First-principles data

When LiNiO2 (rhombohedral CsCl2I type, R-3m) at ambient pressure is measured, the density is 4.81 g/cm³. When LiNiO2 (α-NaFeO2 type, R-3m) at ambient pressure is measured, a = 2.878, c = 14.19 Å. DFT (r2SCAN) gives layered LiNiO2 in R-3m (at p = 4 GPa) a lattice constant a of 2.837 Å, a lattice constant c of 13.89 Å, a density of 5.025 g/cm³, a mean distance to the nearest neighbour of 1.976 Å, a shortest distance from O to its first shell of neighbours of 1.944 Å and a longest distance from O to its first shell of neighbours of 2.071 Å. hybrid DFT (HSE06) predicts that BeCuGaSe3 in Cc (+1% biaxial strain in the (001) plane) has a lattice constant a of 6.747 Å, a lattice constant b of 11.69 Å, a lattice constant c of 6.654 Å, a density of 5.096 g/cm³, a mean distance to the nearest neighbour of 2.292 Å and a shortest distance from Be to its first shell of neighbours of 2.209 Å. DFT (r2SCAN) predicts that monoclinic Ta4Mo3 in C2/m (-0.5% (001) biaxial strain) has a lattice constant a of 10.29 Å, a lattice constant b of 3.209 Å, a lattice constant c of 7.203 Å, a density of 14.26 g/cm³, a mean distance to the nearest neighbour of 2.745 Å and a shortest distance from Mo to its first shell of neighbours of 2.719 Å. DFT (r2SCAN) predicts that monoclinic CsRbNa2Cd2O4 in C2 (+1.2% (001) biaxial strain) has a lattice constant a of 7.353 Å, a lattice constant b of 10.41 Å, a lattice constant c of 6.118 Å, a density of 4.884 g/cm³, a mean distance to the nearest neighbour of 2.416 Å and a shortest distance from Cd to its first shell of neighbours of 2.223 Å. Experiment gives ZrS (P4/nmm) a = 3.55, c = 6.31 Å (tetragonal). DFT (r2SCAN) gives tetragonal ZrS in P4/nmm a lattice constant a of 3.599 Å, a lattice constant c of 5.560 Å, a density of 5.686 g/cm³, a mean distance to the nearest neighbour of 2.622 Å, a shortest distance from Zr to its first shell of neighbours of 2.622 Å and a longest distance from Zr to its first shell of neighbours of 2.870 Å. DFT (r2SCAN) predicts that trigonal Sr3RuFe2O9 in P-3m1 (+1% (11-20) biaxial strain) has a lattice constant a of 5.532 Å, a lattice constant c of 6.819 Å, a density of 5.738 g/cm³, a mean distance to the nearest neighbour of 2.102 Å, a shortest distance from Sr to its first shell of neighbours of 2.733 Å and a longest distance from Sr to its first shell of neighbours of 2.802 Å. HSE06+D3 predicts that Zn3SiS2F6 in P-3m1 has a lattice constant a of 7.110 Å, a lattice constant c of 4.453 Å, a density of 3.426 g/cm³ and a mean distance to the nearest neighbour of 1.897 Å. DFT (PBEsol) gives tetragonal Am2O2BrCl in P4mm a lattice constant a of 3.931 Å, a lattice constant c of 7.082 Å, a density of 9.614 g/cm³, a mean distance to the nearest neighbour of 2.562 Å, a shortest distance from Br to its first shell of neighbours of 3.163 Å and a longest distance from Br to its first shell of neighbours of 3.387 Å. DFT (r2SCAN) predicts that orthorhombic Ta2MoO8 in Cmm2 has a lattice constant a of 3.792 Å, a lattice constant b of 20.65 Å, a lattice constant c of 3.896 Å, a density of 6.379 g/cm³, a mean distance to the nearest neighbour of 1.878 Å and a shortest distance from Mo to its first shell of neighbours of 1.716 Å. DFT (r2SCAN) gives hexagonal CoNi2InSb in P-6m2 (-1.5% uniaxial strain parallel to [1-100]) a lattice constant a of 4.103 Å, a lattice constant c of 5.161 Å, a density of 9.005 g/cm³, a mean distance to the nearest neighbour of 2.466 Å, a shortest distance from In to its first shell of neighbours of 2.581 Å and a longest distance from In to its first shell of neighbours of 2.733 Å. DFT (r2SCAN) gives monoclinic Cd2Hg3ZnS6 in Cm a lattice constant a of 15.25 Å, a lattice constant b of 4.108 Å, a lattice constant c of 9.827 Å, a density of 6.067 g/cm³, a mean distance to the nearest neighbour of 2.484 Å and a β of the conventional cell of 105.4 °. PBE+U predicts that rhombohedral Tb2Gd2Fe3C6 in R-3m has a lattice constant a of 5.532 Å and a lattice constant c of 21.69 Å. In the lab, C (graphite, P63/mmc) at ambient pressure shows a density of 2267 kg/m³. In the lab, C (rhombohedral graphite, R-3m) at ambient pressure shows a = 2.46, c = 10.061 Å (hexagonal axes, X-ray diffraction). r²SCAN+rVV10 gives rhombohedral graphite (C) (at p = 2 GPa) a lattice constant a of 2.453 Å, a lattice constant c of 9.651 Å, a density of 2.379 g/cm³, a mean distance to the nearest neighbour of 1.416 Å, a shortest distance from C to its first shell of neighbours of 1.416 Å and a longest distance from C to its first shell of neighbours of 1.416 Å. Experiment gives Y2CuGe6 (Amm2) a = 4.107, b = 3.995, c = 20.937 Å (polycrystal, powder X-ray diffraction, on the paper's own axes). DFT (r2SCAN) gives Y2CuGe6 in Amm2 (+2% uniaxial strain along [010]) a lattice constant a of 4.071 Å, a lattice constant b of 4.084 Å, a lattice constant c of 21.25 Å, a density of 6.365 g/cm³, a mean distance to the nearest neighbour of 2.552 Å and a shortest distance from Ge to its first shell of neighbours of 2.314 Å. DFT (r2SCAN) gives trigonal In2PAs in P3m1 a lattice constant a of 4.238 Å, a lattice constant c of 13.93 Å, a density of 5.143 g/cm³ and a mean distance to the nearest neighbour of 2.588 Å. DFT (r2SCAN) predicts that rhombohedral InScZnO4 in R3m (+2% (0001) biaxial strain) has a lattice constant a of 3.480 Å, a lattice constant c of 25.99 Å, a density of 5.284 g/cm³, a mean distance to the nearest neighbour of 2.049 Å, a shortest distance from Zn to its first shell of neighbours of 1.971 Å and a longest distance from Zn to its first shell of neighbours of 2.064 Å.